C2H5NO2 (space group P31), under 4 GPa pressure; HSE06+D3; lattice constant a 6.689 angstrom; length of lattice vector c 5.341 angstrom; density ρ 1.807 g/cm3; ⟨d_NN⟩ 1.116 angstrom; shortest H–X distance (X any atom) 1.032 angstrom [experiment: C2H5NO2 (P31) at ambient pressure: a = 7.011, c = 5.484 Å (153 K, diffraction)]
Te2SeSO8 (space group Cm), uniaxially strained by -0.8% along [100]; hybrid DFT (HSE06); lattice constant a 13.04 angstrom; lattice parameter b 6.640 angstrom; length of lattice vector c 4.519 angstrom; density ρ 4.412 g/cm3; ⟨d_NN⟩ 1.703 angstrom; minimum first-shell distance around O 1.505 angstrom
IrMoO5 (space group Amm2), under 2 GPa pressure; DFT (r2SCAN); lattice constant a 3.753 angstrom; lattice parameter b 3.909 angstrom; length of lattice vector c 12.35 angstrom; density ρ 6.752 g/cm3; ⟨d_NN⟩ 1.880 angstrom; minimum first-shell distance around O 1.766 angstrom
MgZnHfO4 (space group Cm); DFT (r2SCAN); lattice constant a 11.18 angstrom; lattice parameter b 3.262 angstrom; length of lattice vector c 5.115 angstrom; density ρ 6.164 g/cm3; ⟨d_NN⟩ 1.953 angstrom; cell angle beta (conventional cell) 106.5 °
CuGeS3 (space group P21/m); r²SCAN+rVV10; lattice constant a 6.526 angstrom; lattice parameter b 3.422 angstrom; length of lattice vector c 9.292 angstrom; density ρ 3.772 g/cm3; ⟨d_NN⟩ 2.238 angstrom; cell angle beta (conventional cell) 99.66 °
Ba2MgBi2 (space group Cmc21), uniaxially strained by -0.8% along [010]; DFT (r2SCAN); lattice constant a 5.013 angstrom; lattice parameter b 18.58 angstrom; length of lattice vector c 8.667 angstrom; density ρ 5.899 g/cm3; ⟨d_NN⟩ 3.195 angstrom; minimum first-shell distance around Mg 2.958 angstrom
HfScRu (space group Pmmm), uniaxially strained by +1.5% along [010]; DFT (r2SCAN); lattice constant a 4.541 angstrom; lattice parameter b 4.657 angstrom; length of lattice vector c 10.68 angstrom; density ρ 9.542 g/cm3; ⟨d_NN⟩ 2.813 angstrom; minimum first-shell distance around Sc 2.736 angstrom
InSiTe3 (space group P-31m), under biaxial strain of +0.5% in the (0001) plane; HSE06+D3; lattice constant a 7.085 angstrom; length of lattice vector c 7.277 angstrom; density ρ 5.520 g/cm3; ⟨d_NN⟩ 2.565 angstrom; minimum first-shell distance around Te 2.505 angstrom; longest Te bond length in the first coordination shell 2.505 angstrom